First-principles data

When the neutral Hᵢ defect in hexagonal WSiC₂ [P6₃mc] (32-atom supercell) is calculated with LAK, the average DOS within approximately ±0.4 eV of the Fermi level is 0.343 states/eV per atom.

When the Li_Ni defect in rhombohedral nickel oxide (NiO) [R3̄m] (1 out of 14) is calculated with GGA-PBEsol, the largest local magnetic moment (spin contribution) is 1.257 μ_B.

When tetragonal rutile vanadium dioxide is calculated with MACE-MPA-0 (machine-learned potential), the average volume per atom is 10.3 Å^3/atom. Experimentally, it has a volume of 9.77 Å³/atom (diffraction).

When a neutral Bi vacancy (next to 4 S and 1 Te) in Bi2Sb2S3Te3 [Cm] (30-atom cell) is calculated with PBE+D3(BJ) (remark: doubtful), the net spin magnetic moment per cell is 0.022 μ_B and the largest local magnetic moment (spin contribution) is 0.002 μ_B.

When a wurtzite cadmium telluride(112̄0) slab [P6₃mc] (4.6 Å thick film) is calculated with revPBE+D3(BJ) (remark: doubtful: it includes the strain energy of another functional's geometry), the surface energy is 0.39 J/m2.

We ran GGA-PBE on a simple cubic germanium(111) slab (7.7 Å thick film) and found that its average DOS within approximately ±0.2 eV of the Fermi level is 0.488 states/eV per atom.

When orthorhombic Al₄P₂AsSb [Pmm2] is calculated with r²SCAN, the directional harmonic mean hole mass ⟨1/mh*⟩⁻¹ is 0.369 mₑ.

When rhombohedral ordered In₀.₅Ga₀.₅Se [R3m] is calculated with PBE+D3(BJ) (remark: without LO-TO splitting), the ω_max(Γ) is 263 cm^-1.

We ran GGA-PBEsol on monoclinic Zr₆CN₅ [P2/m] and found that its average DOS within approximately ±0.4 eV of the Fermi level is 0.301 states/eV per atom.

When a monoclinic ordered Zr₀.₄Ti₀.₆N(100) slab [C2/m] (13.5 Å thick film) is calculated with GGA-PBE, the surface energy is 2.54 J/m2.

When tetragonal VCr₅Si₂ [P4̄m2] is calculated with r²SCAN, the formation enthalpy is -0.23 eV per atom.

We ran r²SCAN on the Cu_Fe defect in tetragonal Ni₃Fe [I4/mmm] (20% Cu substitution) and found that its average DOS within approximately ±0.4 eV of the Fermi level is 0.823 states/eV per atom, its spin polarisation of the electronic states near the Fermi level is -65.12 %, its net spin magnetic moment per cell is 21.98 μ_B and its largest local magnetic moment (spin contribution) is 3.083 μ_B.

When a (010) slab of PtNiSi₂ (~11 Å thick, indexed on the ordered crystal's axes, outermost Si replaced by Al) is calculated with vdW-DF-cx, the calculated band gap is 0.00 eV.

We ran GGA-PBE on monoclinic ordered Sn₀.₂Si₀.₃Ge₀.₅ [Cm] and found that its calculated occupied-unoccupied gap is 0.074 eV.

We ran HSE06 on vacancy-ordered double perovskite rubidium hexachlorotitanate and found that its calculated band gap is 3.48 eV.

When the Al_Mg defect (next to 1 S and 3 Se) in trigonal Mg₃SSeTe [P3m1] (1 out of 12) is calculated with SCAN (remark: doubtful: it includes the strain energy of another functional's geometry), the energy of substitution is 2.64 eV.

When a (110) slab of PdHg (slab thickness of about 11 Å) is calculated with r²SCAN, the work function Φ is 4.42 eV.

When cubic BaCd₃O₄ [Pm3̄m] is calculated with GGA-PBE (remark: doubtful: the cell and its end members may not have kept one structure), the energy relative to the composition-weighted average of BaO and CdO in their Fm3̄m forms is 170.4 meV per atom.

We ran PET-OMat-S (machine-learned potential) on hexagonal Mn₃Ga [P6̄m2] and found that its average volume per atom is 11.8 Å^3/atom.

When a trigonal ordered CdS₀.₅Te₀.₅(112̄0) slab [P3m1] (4.3 Å thick film) is calculated with LDA, the valence band maximum below the vacuum level is 5.95 eV.

When the F_O defect (site 6 of 6) in tetragonal ordered W₀.₇₅Mo₀.₂₅O₃ [P4] (1 out of 24) is calculated with GGA-PBEsol, the unit-cell edge length a is 5.319 Å, the c lattice constant is 7.819 Å, the mean shortest interatomic distance from the doping site is 2.004 Å and the atomic volume change ΔΩ/Ω0 is 2.435 %.

When the Ta_Nb defect (next to 6 S) in hexagonal NbSSe [P6̄m2] (1 out of 8) is calculated with PBE+D3(BJ) (remark: doubtful), the average DOS within approximately ±0.4 eV of the Fermi level is 0.684 states/eV per atom.

We ran GGA-PBEsol on the (110) face of magnesium oxide (MgO) (8.9 Å thick film) and found that its surface energy is 2.32 J/m2. Experimentally, MgO (Fm-3m) has a mean surface energy of 1.15 J/m² (surface enthalpy, heat of solution).

We ran GGA-PBEsol on a (112̄0) slab of zirconium (Zr) (thickness ~8 Å, Nb replacing the outermost Zr atoms) and found that its average DOS within approximately ±0.2 eV of the Fermi level is 1.400 states/eV per atom.

When Tl2Ga2STe3 [Cmcm] is calculated with GGA-PBE, the crystallographic density Dx is 6.490 g/cm3, the ⟨dNN⟩ is 2.728 Å, the unit-cell edge length a is 11.90 Å, the b-axis length is 12.23 Å, the c lattice constant is 6.776 Å and the average nearest-neighbor distance around S (CN = 2) is 2.329 Å.

When an atomically thin sheet of ordered GeTe₀.₂₅Se₀.₇₅ is calculated with SCAN (remark: doubtful: it includes the strain energy of another functional's geometry), the formation enthalpy is -0.06 eV per atom.

We ran GGA-PBE on tetragonal WIrO₄ [I4₁md] and found that its bulk modulus B0 is 244 GPa.

We ran GGA-PBE on the (110) surface of InTiF4 [P-43m] (7.3 Å film) (remark: doubtful: the cells may differ in a second way, such as a distortion that only some of them made, so their differences needn't come from the stated change) and found that its electron affinity is 2.84 eV.

When the Sb_Te defect (next to 3 Cd and 1 Zn) in rhombohedral ordered Cd₀.₅Zn₀.₅Te [R3m] (1 out of 14) is calculated with GGA-PBE, the energy of substitution is 1.58 eV.

We ran r²SCAN+D3(BJ) on I substituting for S in a sheet of In6TeSe3S2 (1 in 6) (remark: doubtful: it includes the strain energy of another functional's geometry) and found that its energy of substitution is 1.45 eV.

We ran HSE06@PBE on an atomically thin sheet of rhombohedral BiSbSeTe₂ [R3m] (layer count 1) and found that its calculated band gap is 1.12 eV.

When the Ga_Cd defect (site 3 of 6) in trigonal ordered CdS₀.₅Se₀.₅ [P3m1] (1 out of 18) is calculated with PW91 (remark: doubtful: the moment doesn't fit the electron count, so bands are partly filled on this k-mesh), the calculated widest band gap in the vicinity of the Fermi level is 0.484 eV and the calculated occupied-unoccupied gap is 0.000 eV.